Computed values

crystal; symmetry; method; remark; result; observed
Rh-Cu-Zn-Ga compound RhCuZnGa; Pmmm; r²SCAN; metallic, and in good metals electrons carry most of the heat; "ratio of bulk modulus to shear modulus 4.10; longitudinal speed of sound 4.83 km s⁻¹; transverse sound velocity 2.07 km s⁻¹; average acoustic velocity 2.34 km s⁻¹; Debye temp. 295 K; theoretical minimum κ_L 0.90 W m⁻¹ K⁻¹"; -
tungsten platinum germanide (WPt2Ge3); Pmc21; r²SCAN; -; calculated E_g^SOC 0.00 eV; -
strontium calcium selenide (SrCaSe2); P4/nmm; r2SCAN+rVV10; -; "Ca NQCC (absolute value) 0.972 MHz; highest zero-field quadrupole resonance frequency of the Ca nuclei 0.208 MHz"; -
calcium copper silicide (CaCu2Si2); I4/mmm; r²SCAN; -; "L* 66; colour parameter a* 4; colour coordinate b* -4; metric chroma C*_ab 6"; -
zinc plutonium fluoride (ZnPu2F8); C2/m; r2SCAN+U; -; "mean atoms-in-molecules (AIM) charge on Zn 1.54 e; mean atoms-in-molecules (AIM) charge on Pu 2.37 e; mean atoms-in-molecules (AIM) charge on F -0.78 e"; -
C10H16N10S2Zn; C2/c; r2SCAN+rVV10; -; formation energy per atom -0.1 eV atom⁻¹; -
Sc6InAs2Te3; C2/m; r²SCAN; -; "Te 5p electron count per atom (filled states) 4.7; DOS-weighted average of E − E_F over occupied Te 5p states -4.01 eV"; -
half-Heusler MnNiSb; F-43m; r²SCAN; -; "plasma energy 5.39 eV; √⟨v_F²⟩ 8.07 ×10⁵ m/s; interconnect figure of merit ρλ 14.3 ×10⁻¹⁶ Ω m²; spin polarisation of the current 91 %"; MnNiSb (F-43m): plasma energy 4.46 eV (film, 300 K, IR reflectance)
lithium terbium yttrium sulfide (Li3TbY2S6); C2/m; r²SCAN; -; "m_e* (DOS) 1.2 m0; CB effective density of states at 300 K 3.4e+19 per cm³; E_CB2 − E_CB1 0.61 eV; hole mass 0.97 m0; density-of-states mass m_d* for holes 2.7 m0; effective DOS N_v (T = 300 K) 1.1e+20 per cm³"; -
rubidium dititanate; C2/m; r²SCAN; -; formation energy per atom -2.9 eV atom⁻¹; -
ZrPd2Al5; I4/mmm; r²SCAN; -; formation energy per atom -0.7 eV atom⁻¹; -
Zr4ZnC2Sb; P-6m2; r²SCAN; -; "absorption cross section per unit volume of a small sphere in water from 400 to 700 nm 18 μm²/μm³; absorption cross section per unit volume of a small sphere in water from 700 to 1350 nm 6.0 μm²/μm³"; -
lanthanum palladium gold arsenide (La2PdAu3As4); P-4m2; r²SCAN; -; electronic density of states at the Fermi level N(E_F) 0.30 per eV per atom; -
SrPdAu11; C2/m; r²SCAN; -; mean imaginary part of the interband dielectric function from 800 to 2500 nm 38; -
Mg-Au-Ga compound Mg5Au4Ga4; I4/m; r²SCAN; -; "ε″ (interband, 3 eV) 8.2; ε″ (interband, 5 eV) 2.2"; -
Hf-Zr-In compound HfZrIn; I4mm; r²SCAN; -; "average atomic basin volume of hafnium from Bader analysis 21.8 Å3; average atomic basin volume of zirconium from Bader analysis 18.6 Å3; average atomic basin volume of indium from Bader analysis 26.7 Å3"; -